Simulation summary

compound, space group, case, measured, theory, result
monoclinic C₁₈H₈N₄O₂, C2/m, uniaxial strain ε = -2% along [100], -, DD-PBE0, calculated direct band gap 3.627 eV
Th3P4-type Hf₃N₄, -, "+2.4% [111] uniaxial strain, lateral dimensions fixed", unstrained Hf3N4 (I-43d): band gap = 2.05 eV (soft X-ray absorption and emission spectroscopy), DFT-HSE06, calculated direct band gap 1.963 eV; direction-averaged hole mass mh (harmonic mean) 0.540 m0; energy relative to the unstrained structure 6.454 meV atom⁻¹; uniaxial stress (tension positive) 7.384 GPa
orthorhombic Ag₃PSe₄, Pmn2₁, "(001) biaxial strain, ε = +1.5%", -, optB88-vdW, calculated direct band gap 0.532 eV
orthorhombic ordered In₀.₆Ga₀.₄P₀.₄As₀.₆, Imm2, "(010) biaxial strain, ε = -1.2%", -, DFT-HSE06, calculated direct band gap 1.033 eV; energy relative to the unstrained structure 3.444 meV atom⁻¹; average in-plane stress (σxx + σyy)/2 (tensile > 0) -2.003 GPa